Simulation summary

| crystal | symmetry | system | method | remark | result | observed |
|---|---|---|---|---|---|---|
| Ti2PtNiSi4 | No. 6 | under biaxial strain of +1% in the (001) plane, other dimensions fixed | DFT (PBEsol) | - | electronic density of states near the Fermi level (within about 0.2 eV) 0.318 states/eV per atom | - |
| HfTaSi2 | No. 166 | - | DFT (PBEsol) | - | electronic density of states near the Fermi level (within about 0.2 eV) 0.542 states/eV per atom; average electron speed at the Fermi level 4.745 10⁵ m/s | - |
| K2TaBiO6 | No. 123 | lattice fixed to that of K2TaNbO6 | r2SCAN meta-GGA | - | electronic density of states near the Fermi level (within about 0.2 eV) 0.058 states/eV per atom | - |
| MnP-type NiSi | - | under biaxial strain of -0.8% in the (010) plane | DFT (PBE) | - | electronic density of states near the Fermi level (within about 0.2 eV) 0.246 states/eV per atom | - |
| Mo5Cr2 | No. 69 | under biaxial strain of +2% in the (001) plane | r2SCAN meta-GGA | - | electronic density of states near the Fermi level (within about 0.2 eV) 0.677 states/eV per atom | - |
| Mo3CrN4 | No. 164 | +0.8% axial strain in the [1-100] direction | r2SCAN meta-GGA | - | electronic density of states near the Fermi level (within about 0.2 eV) 0.567 states/eV per atom; strain energy 0.969 meV/atom; uniaxial stress (tension positive) 3.933 GPa | - |
| SrMn2As2 | No. 164 | - | DFT-LDA | not the ground state | electronic density of states near the Fermi level (within about 0.2 eV) 0.779 states/eV per atom; spin polarization ratio near the Fermi energy 7.59 %; maximum site-projected spin moment 2.127 Bohr magnetons | SrMn2As2 (trigonal CaAl2Si2-type, P-3m1): ordered moment 3.6 μB (for Mn, neutron diffraction) |
| ZrTiSb2Br2 | - | sheet, on the lattice of ZrTiAs2Br2 | revPBE | doubtful | electronic density of states near the Fermi level (within about 0.2 eV) 0.553 states/eV per atom | - |
| BaCr2Sb2S | No. 123 | lattice fixed to that of BaTi2Sb2S | DFT (PBE) | - | electronic density of states near the Fermi level (within about 0.2 eV) 0.371 states/eV per atom; spin polarization ratio near the Fermi energy 51.93 %; maximum site-projected spin moment 3.326 Bohr magnetons | - |
| LiAu6Cd | No. 123 | - | LAK | - | electronic density of states near the Fermi level (within about 0.2 eV) 0.280 states/eV per atom | - |
| YNi2P2 | No. 139 | - | vdW-DF | - | electronic density of states near the Fermi level (within about 0.2 eV) 0.335 states/eV per atom | - |
| MoIrCoNi | No. 47 | applied [100]–[001] shear of +3% | DFT (PBEsol) | - | electronic density of states near the Fermi level (within about 0.2 eV) 1.097 states/eV per atom; average electron speed at the Fermi level 2.420 10⁵ m/s; strain energy 5.152 meV/atom; shearing stress (τ) 4.328 GPa | - |